Simulation summary

ZrSnSSe3 in Cm, sheet, 1 layer by LDA → IP 6.14 eV
CaF2, (111) film, about 13 Å thick, with Cl for the outermost F by PBE → IP 8.56 eV
Pb2 S1 Se1 (112̄0) in #160, 8.4 Å film by PBEsol → IP 4.61 eV
CdZnS2 in R3m, (11-20) surface, 5.9 Å film by r2SCAN → IP 6.17 eV
TiWO5 in Pmn21, (100) surface, 5.7 Å film by PBE → IP 6.75 eV
monoclinic lithium carbonate (001), 5.6 Å film by optB88-vdW → IP 6.44 eV
Pb3C2Ge in P3m1, (11-20) surface, 4.0 Å film by PBE → IP 4.64 eV
ThSiO4 in I41/amd, (110) surface, 7.6 Å film by HSEsol → IP 8.07 eV
CdZnTe2 in I-42d, (110) surface, 11.1 Å film by PW91 → IP 5.23 eV
hexagonal lanthanum oxide (0001) in #164, 18.5 Å film by PBE → IP 5.53 eV
As1 La1 O3 (001) in #11, 6.1 Å film by PBEsol → IP 5.11 eV
baddeleyite titanium dioxide (001), 9.9 Å film by PBEsol (remark: doubtful: the cells may differ in a second way, such as a distortion that only some of them made, so their differences needn't come from the stated change) → IP 7.69 eV; vs expt.: TiO2 (P42/mnm): ionisation energy = 7.36 eV (single crystal, (001) face, photoelectron spectroscopy)